First-principles data

[PET-OMat-S (machine-learned potential)] ZrN in P63/mmc: formation enthalpy = -1.68 eV atom⁻¹ [measured: ZrN (Fm-3m): formation enthalpy -367.8 kJ/mol (powder, combustion calorimetry)]
[PET-OMAD-S (machine-learned potential)] SrCaN₄ in C2: formation enthalpy = -0.66 eV atom⁻¹
[LDA] ZrCdAl2 in P4/mmm: formation enthalpy = -0.43 eV atom⁻¹
[HSE06] Pb₅SnTe₆ in C2/m: formation enthalpy = -0.44 eV atom⁻¹